DFT results

Within MACE-MPA-0+D3(BJ) (machine-learned potential), Bi$_2$O$_6$PbTi (space group R3) is found to have a G$_{Hill}$ of 14.56 GPa, an E$_{Hill}$ of 41.14 GPa, an elastic constant C$_{11}$ of 147.4 GPa, an elastic constant C$_{12}$ of 129.8 GPa, an elastic constant C$_{13}$ of 55.04 GPa and an elastic constant C$_{33}$ of 64.65 GPa. CdIr$_4$ (space group R-3m) (+1.5% biaxial strain in the (0001) plane) was studied in PET-OMat-S (machine-learned potential), where its strain energy E$_s$ equals 10.84 meV per atom and its average in-plane stress (σ$_{xx}$ + σ$_{yy}$)/2 (tensile > 0) equals 7.192 GPa. In3AlAs3Sb (space group R3m) was studied in PBE (remark: doubtful: it includes the strain energy of another functional's geometry), where its formation energy from the elements equals -0.20 eV per atom. Zn3O4 (space group Fd-3m) (+2.4% biaxial strain in the (111) plane, other dimensions held) was studied in PBEsol, where its computed bandgap energy equals 0.00 eV. Measurements on HfO2 (P21/c) find a band gap of 5.9 eV. cubic hafnium oxide (space group Fm-3m) was studied in GW (G₀W₀@PBE), where its computed bandgap energy equals 5.08 eV. Within PBE, Ba$_2$MnReSb$_4$ (space group I-4m2) (+0.75% uniaxial strain along [110]) is found to have a unit cell dimension a of 4.354 Å, a c-axis length of 24.91 Å, a calculated density of 7.056 g/cc, a ⟨d$_{NN}$⟩ of 3.001 Å, a minimum first-shell distance around Re of 2.692 Å and a longest Re–X distance (X = first-shell neighbor) of 2.692 Å. Within r²SCAN, HfSe$_4$Sn (space group P4/mmm) (at 4 GPa) is found to have a volume strain ε$_V$ of -5.335 %. Measurements on unstrained TiO2 (anatase, I41/amd) find a highest zone-centre phonon of 639 cm⁻¹ (powder, Raman). Within GFN1-xTB (tight binding), anatase (titanium dioxide) (-2% biaxial strain in the (110) plane) (remark: without LO-TO splitting) is found to have an ω$_{max}$(Γ) of 573 1/cm. CdI2-type hafnium diselenide was studied in PBE+D3(BJ), where its lowest zone-center optical phonon frequency (negative if imaginary) equals 97.84 1/cm. AsB$_3$PSb (space group P3m1) was studied in PET-OMat-S (machine-learned potential), where its bulk modulus K equals 122 GPa. Within PBE+U, NaPbMnF6 (space group P321) is found to have a mean atomic volume of 15.5 Å³ per atom. CMoV (space group P3m1) (-1% biaxial strain in the (11-20) plane) was studied in SevenNet-l3i5 (machine-learned potential), where its strain energy E$_s$ equals 2.469 meV per atom and its average in-plane stress (σ$_{xx}$ + σ$_{yy}$)/2 (tensile > 0) equals -3.355 GPa. AuInSb$_2$ (space group R3m) was studied in PET-OMat-S (machine-learned potential), where its bulk modulus K equals 43 GPa. S$_3$SeSnZr (space group P3m1) was studied in r²SCAN, where its computed lowest direct bandgap equals 1.560 eV. Within MACE-MPA-0 (machine-learned potential), CuRu (space group P3m1) (remark: without LO-TO splitting) is found to have an ω$_{max}$(Γ) of 236 1/cm. Within PBE+D3(BJ), HfO$_3$Se$_3$Zr (space group Pm) is found to have a mean atomic volume of 18.4 Å³ per atom. HoMo2Fe10 (space group Immm) was studied in PBE, where its unit cell dimension a equals 4.716 Å, its b equals 8.499 Å and its c-axis length equals 8.559 Å. Bi$_2$Ge$_2$Te$_5$ (space group Cm) (-1% biaxial strain in the (100) plane) was studied in PBE, where its mean atomic volume equals 33.2 Å³ per atom. Within PBEsol, InGa2AlO6 (space group Cm) is found to have a formation energy from the elements of -2.14 eV per atom. orthorhombic Mn2IrCu (space group Pmmm, #47) (+2.4% uniaxial strain along [100]) was studied in PBE, where its N(E) within ~0.4 eV of E$_F$ equals 0.673 states/eV per atom, its highest spin magnetic moment among all atomic sites equals 3.070 μB, its strain energy E$_s$ equals 4.802 meV per atom and its stress along the uniaxial loading direction (positive for tension) equals 4.826 GPa. ZrTiN (space group Pmn21) was studied in PBE, where its mean atomic volume equals 14.3 Å³ per atom. Cr$_2$GdKO$_6$ (space group P4/mmm) (-1.5% biaxial strain in the (001) plane) was studied in PBE, where its net magnetic moment μ equals 1.10 μB per atom. When LiCoPO4 (olivine, orthorhombic, Pnma) is measured, the ordered moment is 3.54 μB (single crystal, for Co, 2 K, single-crystal neutron diffraction). lithium cobalt phosphate (LiCoPO$_4$) (space group I-4) was studied in HSE06, where its highest spin magnetic moment among all atomic sites equals 2.708 μB. Experimentally, Mg2SiO4 (forsterite, Pnma) at ambient pressure has a band gap of 8.7 eV (300 K, normal-incidence specular reflectance). Within HSE06@PBE, forsterite (magnesium orthosilicate) (at 2.5 GPa) is found to have a computed bandgap energy of 6.85 eV.